Computed values

According to DD-RSH-CAM, v_Cu^0 in BaCu2GeS4 (space group P3_121) (24-atom cell) (remark: doubtful: the run may have ended in a false, metastable or unconverged electronic or spin state) has a calculated widest gap near the Fermi level of 2.531 eV, a net spin moment of the cell of 0.000 μB and a largest spin moment on one atom of 0.000 μB. In experiments on undoped BaCu2GeS4 (P3121), the band gap is 2.47 eV (powder).
According to BEEF-vdW, SnB2TiO6 (space group R-3) has a calculated widest gap near the Fermi level of 2.112 eV and a calculated gap between filled and empty levels of 2.112 eV.
At the LAK level, Ca_i^0 in RbCaVCl6 (space group P312) (27-atom cell) shows a calculated widest gap near the Fermi level of 2.630 eV and a calculated gap between filled and empty levels of 0.000 eV.
At the HSE06 level, Te_Se^0 (site 2 of 2) in Ge5S2Se2Te (space group Cm) (30-atom cell) shows a calculated widest gap near the Fermi level of 0.407 eV and a calculated gap between filled and empty levels of 0.407 eV.
According to r²SCAN, a neutral Mg vacancy in Ca2MgSbBi (space group Cmc21) (30-atom cell) has a calculated widest gap near the Fermi level of 0.616 eV and a calculated gap between filled and empty levels of 0.000 eV.
At the evGW0@r2SCAN level, Cd substituting for Zn in CaZnTeO5 (space group C2/c) (1 in 4) shows a calculated widest gap near the Fermi level of 4.365 eV and a calculated gap between filled and empty levels of 4.365 eV.
At the HSE12+SOC level, Pb_Si (next to 2 Ge and 2 Si) in Si2GeSn (space group I2_12_12_1) (1 in 16) shows a calculated widest gap near the Fermi level of 0.800 eV and a calculated gap between filled and empty levels of 0.800 eV.
According to r2SCAN+D3(BJ), Zr_Cd in cubic CdS (space group F-43m) (1 in 16) (remark: doubtful: the moment doesn't fit the electron count, so bands are partly filled on this k-mesh) has a calculated widest gap near the Fermi level of 1.695 eV and a calculated gap between filled and empty levels of 0.000 eV. Experimentally, undoped CdS (sphalerite, F-43m) has a band gap of 2.42 eV (298 K).
At the HSE06 level, EuBrI (space group Pnma) shows a calculated widest gap near the Fermi level of 2.911 eV, a calculated gap between filled and empty levels of 2.911 eV and a largest spin moment on one atom of 6.966 μB.
At the HISS level, S_O in ReOCl4 (space group I4) (1 in 5) shows a calculated widest gap near the Fermi level of 2.279 eV, a calculated gap between filled and empty levels of 2.279 eV, a net spin moment of the cell of 5 μB and a largest spin moment on one atom of 0.714 μB.
At the M08-SO level, As_Se in NaHSe (space group Ama2) (1 in 16) shows a calculated widest gap near the Fermi level of 3.947 eV, a calculated gap between filled and empty levels of 3.947 eV, a net spin moment of the cell of 1 μB and a largest spin moment on one atom of 0.396 μB.
At the revM06 level, v_O^0 in ZnO (space group Pbca) (32-atom cell) shows a calculated widest gap near the Fermi level of 4.473 eV and a calculated gap between filled and empty levels of 4.473 eV. Experimentally, undoped ZnO (hexagonal) has a band gap of 3.3 eV (4 K, direct).
According to r²SCAN, Ga substituting for Zn (site 4 of 5) in Zn8S5Se3 (space group Pmm2) (1 in 16) has a calculated widest gap near the Fermi level of 1.548 eV and a calculated gap between filled and empty levels of 0.000 eV.
At the DD-r2SCANH level, SiTeI (space group C2/m) shows a calculated widest gap near the Fermi level of 2.233 eV and a calculated gap between filled and empty levels of 2.233 eV.
At the DD-r2SCANH level, Te_Cd^0 (site 2 of 3) in Cd5ZnSe5Te (space group P3) (36-atom cell) shows a calculated widest gap near the Fermi level of 1.744 eV and a calculated gap between filled and empty levels of 1.744 eV.
According to PBEsol, Cd2BiAsO6 (space group Cmc2_1) has a calculated widest gap near the Fermi level of 2.139 eV and a calculated gap between filled and empty levels of 2.139 eV.
According to DD-PBE0, v_Ga^0 (site 2 of 4) in Ga4Al2PAs5 (space group Pm) (24-atom cell) has a calculated widest gap near the Fermi level of 0.742 eV and a calculated gap between filled and empty levels of 0.000 eV.
At the HSE06 level, Ti substituting for Cu in Cu2ZnSnS4 (space group I-42m) (1 in 8) (remark: doubtful: the moment doesn't fit the electron count, so bands are partly filled on this k-mesh) shows a calculated widest gap near the Fermi level of 0.474 eV, a calculated gap between filled and empty levels of 0.000 eV, a net spin moment of the cell of 2.25 μB and a largest spin moment on one atom of 1.466 μB.
At the HSE06 level, v_O^0 (site 3 of 4) in CaCuW2O8 (space group P-1) (36-atom cell) (remark: doubtful) shows a calculated widest gap near the Fermi level of 1.537 eV.
According to TPSSh, P_Al^0 in InGaAlP3 (space group Cc) (36-atom cell) has a calculated widest gap near the Fermi level of 0.824 eV and a calculated gap between filled and empty levels of 0.779 eV.
At the r²SCAN level, Na_Mo in wolframite-type MgMoO4 (1 in 4) shows a calculated widest gap near the Fermi level of 1.248 eV and a calculated gap between filled and empty levels of 1.248 eV. In experiments on MgMoO4 (C2/m), the optical gap is 4.97 eV (the energy at which the edge's Urbach tails converge, from 100 to 500 K, by optical absorption, on a single crystal).
According to HSE06, Ti substituting for Nb in Ba2LaNbO6 (space group R-3) (1 in 4) has a calculated widest gap near the Fermi level of 4.027 eV, a calculated gap between filled and empty levels of 0.000 eV, a net spin moment of the cell of 1 μB and a largest spin moment on one atom of 0.153 μB.
According to HSE06, Si_B (site 2 of 2) in Al2B3N5 (space group I-4m2) (16.7% Si) has a calculated widest gap near the Fermi level of 3.544 eV and a calculated gap between filled and empty levels of 0.000 eV.
According to mBJ, Hf substituting for V in Ni3V2O8 (space group Cmce) (1 in 4) has a calculated widest gap near the Fermi level of 1.728 eV and a calculated gap between filled and empty levels of 0.000 eV. In experiments on undoped Ni3V2O8 (Kagome staircase, commensurate antiferromagnetic state, Cmce), the band gap is 2.35 eV (single crystal, 1.6 K, optical absorption).